| formula | space group | system | functional | remark | result | measured |
|---|---|---|---|---|---|---|
| ZrAl2Mn3 | P4/mmm | - | PBEsol | doubtful: it relaxed to a cell whose proportions differ from the given one's by over 8% | lowest optical phonon at the zone centre (negative if imaginary) 133.1 cm⁻¹ | - |
| Lu4S | R-3m | - | r2SCAN | - | lowest optical phonon at the zone centre (negative if imaginary) 44.98 cm⁻¹ | - |
| cubic MgRuPdIn | F-43m | -1.6% (111) biaxial strain | PBEsol | - | lowest optical phonon at the zone centre (negative if imaginary) 157.3 cm⁻¹ | - |
| tetragonal potassium niobium oxide | P4mm | - | PBEsol | - | lowest optical phonon at the zone centre (negative if imaginary) -115.5 cm⁻¹ | - |
| V8Pd | I4/mmm | at 3 GPa | PBEsol | - | lowest optical phonon at the zone centre (negative if imaginary) 149.2 cm⁻¹ | - |
| cubic NbNiSn | F-43m | - | PBEsol | - | lowest optical phonon at the zone centre (negative if imaginary) 194.1 cm⁻¹; electron-phonon coupling constant λ 0.692; electrons' mean free path at 300 K 1.717 nm | - |
| orthorhombic MnAu2 | Immm | lattice parameters set to MnPt2 values | PBEsol | - | lowest optical phonon at the zone centre (negative if imaginary) 109.0 cm⁻¹ | - |
| tetragonal magnesium orthogermanate | I-42m | - | r2SCAN | - | lowest optical phonon at the zone centre (negative if imaginary) 225.2 cm⁻¹; mean electronic relative permittivity 2.686; long-wavelength refractive index (mean over directions) 1.639; birefringence (extraordinary less ordinary index) 0.035 | Mg2GeO4 (Fd-3m): refractive index 1.769 (powder, at 589 nm, grain immersion in white light) |
| cubic Pd7Sb | Fm-3m | - | PBEsol | - | lowest optical phonon at the zone centre (negative if imaginary) 53.02 cm⁻¹; electron-phonon coupling constant λ 0.291; electrons' mean free path at 300 K 4.176 nm | - |
| trigonal SnVS3Se | P3m1 | lattice parameters set to SnTaS3Se values | rVV10 | - | lowest optical phonon at the zone centre (negative if imaginary) -176.9 cm⁻¹ | - |
| VN2S6 | R3 | +2.25% biaxial strain in the (0001) plane, other dimensions held | rVV10 | - | lowest optical phonon at the zone centre (negative if imaginary) 111.2 cm⁻¹ | - |
| tetragonal TaNbPd2 | P4mm | lattice parameters set to TaVPd2 values | r2SCAN | - | lowest optical phonon at the zone centre (negative if imaginary) 147.8 cm⁻¹ | - |
| Sc4N2SbTe | P-6m2 | - | PBEsol | - | lowest optical phonon at the zone centre (negative if imaginary) 68.23 cm⁻¹; resistivity from phonons at 300 K (in the basal plane) 33.41 μΩ cm; electron-phonon coupling constant λ 0.725; electrons' mean free path at 300 K 3.514 nm | - |
| corundum-type dimanganese trioxide | R-3c | - | r2SCAN | - | lowest optical phonon at the zone centre (negative if imaginary) -286.0 cm⁻¹ | - |
| hexagonal NbPdGe | P6_3/mmc | - | PBEsol | - | lowest optical phonon at the zone centre (negative if imaginary) -72.70 cm⁻¹ | - |
| SnGe7 | I-42m | - | PBEsol | - | lowest optical phonon at the zone centre (negative if imaginary) 63.08 cm⁻¹; mean lattice thermal conductivity at 300 K 23.71 W/(m K); lattice thermal conductivity across the c axis at 300 K 23.86 W/(m K); lattice thermal conductivity along the c axis at 300 K 23.41 W/(m K); mean lattice thermal conductivity at 300 K with a single isotope of each element 25.48 W/(m K) | Ge0.875Sn0.125 (alloy, Fd-3m): thermal conductivity 5.2 W/(m K) (film, 700 nm, 295 K, Raman thermometry) |
| monoclinic InAl3Bi4 | Cm | - | GAM | - | lowest optical phonon at the zone centre (negative if imaginary) 28.44 cm⁻¹ | - |
| orthorhombic copper germanium sulfide | Imm2 | under uniaxial strain of -0.75% in the [010] direction | PBEsol | - | lowest optical phonon at the zone centre (negative if imaginary) 67.99 cm⁻¹ | - |
| Ti3Nb3Al2C4 | P3m1 | - | PBEsol | - | lowest optical phonon at the zone centre (negative if imaginary) 74.77 cm⁻¹; resistivity from phonons at 300 K (in the basal plane) 27.61 μΩ cm; resistivity from phonons at 300 K (along c) 116.1 μΩ cm; electron-phonon coupling constant λ 0.284; electrons' mean free path at 300 K 7.051 nm | - |
| tetragonal PtCoNi2Si2 | P4mm | lattice parameters set to PtPdNi2Si2 values | PBEsol | - | lowest optical phonon at the zone centre (negative if imaginary) 92.30 cm⁻¹ | - |
| rhombohedral Ga5P2As3 | R3m | - | PBEsol | - | lowest optical phonon at the zone centre (negative if imaginary) 45.87 cm⁻¹; mean lattice thermal conductivity at 300 K 29.33 W/(m K); lattice thermal conductivity across the c axis at 300 K 32.33 W/(m K); mean lattice thermal conductivity at 300 K with a single isotope of each element 29.97 W/(m K) | - |
| TiNiAg | I4mm | - | PBEsol | - | lowest optical phonon at the zone centre (negative if imaginary) 164.4 cm⁻¹ | - |
| tetragonal V2Pt3Zn | P4/mmm | under uniaxial strain of -1.5% in the [001] direction | SevenNet-l3i5 (machine-learned potential) | - | lowest optical phonon at the zone centre (negative if imaginary) 62.77 cm⁻¹ | - |
| GeO | Imm2 | at 4 GPa | rVV10 | - | lowest optical phonon at the zone centre (negative if imaginary) 119.3 cm⁻¹ | - |